Calculated properties

Within GW (G₀W₀@LDA), Li2O (Fm-3m) (at 6 GPa) is found to have a computed minimum direct energy gap of 8.794 eV.
In the lab, SiC (cubic, F-43m) at ambient pressure shows a smallest direct gap of 6.0 eV (300 K). Within PBE, 3C-SiC (F-43m) (at 2 GPa) is found to have a computed minimum direct energy gap of 4.537 eV.
In experiments on K2CsSb (cubic, AlCu2Mn type, Fm-3m), the band gap is 1.0 eV (p-type). Within HSE06, cubic K2CsSb (at 4.5 GPa) is found to have a computed minimum direct energy gap of 1.942 eV.
Measurements on AlP (F-43m) at ambient pressure find a smallest direct gap of 3.55 eV (300 K). cubic AlP (at 8 GPa) was studied in GW (G₀W₀@LDA), where its computed minimum direct energy gap equals 4.600 eV.
T2-Al2MgC2 (-1% uniaxial strain along [11-20]) was studied in HSE03, where its computed minimum direct energy gap equals 3.743 eV.
Within PBE0@PBE, ZnCd2S2Se (I-4m2) is found to have a computed minimum direct energy gap of 2.672 eV.
Within PBEsol, half-Heusler NiScSb is found to have a computed minimum direct energy gap of 1.296 eV.
Measurements on MgF2 (P42/mnm) at ambient pressure find a band gap of 12.0 eV. rutile MgF2 (at 3 GPa) was studied in PBE, where its computed minimum direct energy gap equals 7.041 eV.
As measured, TlCl (CsCl structure, Pm-3m) has a smallest direct gap of 3.41 eV (4.2 K, X6+ to X6-). Within GW (G₀W₀@PBE), rock-salt TlCl (Fm-3m) is found to have a computed minimum direct energy gap of 3.457 eV.
Within HSE06@PBE, YGaN2 (P3m1) (-1% biaxial strain in the (0001) plane) is found to have a computed minimum direct energy gap of 2.423 eV.
GaB2N2P (P3m1) was studied in HSE03, where its computed minimum direct energy gap equals 2.015 eV.
Experiment gives Si (Fd-3m) a smallest direct gap of 3.48 eV. Within HSE06, lonsdaleite Si is found to have a computed minimum direct energy gap of 1.723 eV.
When PdK2Br4 (P4/mmm) is measured, the optical gap is 1.82 eV (single crystal, 8 K, optical absorption). Within LDA, PdK2Br4 (P4/mmm) is found to have a computed minimum direct energy gap of 0.920 eV.
Within HSE06@PBE, chalcopyrite AlGaN2 is found to have a computed minimum direct energy gap of 4.239 eV.
Within PBEsol0, K2CuP (Cmcm) is found to have a computed minimum direct energy gap of 2.622 eV.
CdBeSSe (P3m1) (-0.75% biaxial strain in the (0001) plane) was studied in PBE0@PBE, where its computed minimum direct energy gap equals 2.591 eV.
Experimentally, InN (P63mc) has a band gap of 0.67 eV (wurtzite, 300 K). InN was studied in r2SCAN0, where its computed minimum direct energy gap equals 1.619 eV.
Within GW (G₀W₀@PBE), B3 BeS (+3% uniaxial strain along [111]) is found to have a computed minimum direct energy gap of 6.671 eV.
Within GW (G₀W₀@PBE), Al2ScN3 (P3m1) (on the lattice of GaAl2N3) is found to have a computed minimum direct energy gap of 4.149 eV.
ZnCdS2 (R3m) was studied in r2SCAN+rVV10, where its computed minimum direct energy gap equals 1.830 eV.
In experiments on BAs (zinc blende, F-43m) at ambient pressure, the smallest direct gap is 4.12 eV (300 K, spectroscopic ellipsometry). cubic BAs (F-43m) (at 12 GPa) was studied in mBJ, where its computed minimum direct energy gap equals 3.877 eV.
In the lab, BeTe (F-43m) shows a smallest direct gap of 4.2 eV. BeTe (F-43m) was studied in PW91, where its computed minimum direct energy gap equals 3.635 eV.
Experiment gives unstrained PtS (P42/mmc) a band gap of 0.64 eV (thermal gap). Within HSE06@PBE, PtS (P42/mmc) (-4.5% biaxial strain in the (001) plane, other dimensions held) is found to have a computed minimum direct energy gap of 1.704 eV.
rhombohedral NaN3 (started as R3m) was studied in rSCAN, where its computed minimum direct energy gap equals 4.839 eV.
In the lab, unstrained AlN (2H, P63mc) shows a band gap of 6.2 eV (300 K). AlN (-3% uniaxial strain along [1-100]) was studied in HSE06@PBE, where its computed minimum direct energy gap equals 5.711 eV.
Within r2SCAN, AlScN2 (R-3m) is found to have a computed minimum direct energy gap of 1.939 eV.
AlGaSb2 (P-4m2) (+0.75% biaxial strain in the (001) plane) was studied in PBE0, where its computed minimum direct energy gap equals 1.690 eV.
Within PBEsol+D3(BJ), antifluorite Li2Te (Fm-3m) (at 4.5 GPa) is found to have a computed minimum direct energy gap of 3.847 eV.
Within HSE06@PBE, 2H-AlAgO2 (at 2 GPa) is found to have a computed minimum direct energy gap of 4.214 eV.
Within LDA, TiSi3C4 (P-4m2) (+2% biaxial strain in the (001) plane) is found to have a computed minimum direct energy gap of 1.331 eV.
hexagonal La2O2S (P-3m1) (+3% biaxial strain in the (0001) plane) was studied in PW91, where its computed minimum direct energy gap equals 3.440 eV.
Within HSE06@PBE, K2NiF4-type CdCs2Cl4 is found to have a computed minimum direct energy gap of 4.893 eV.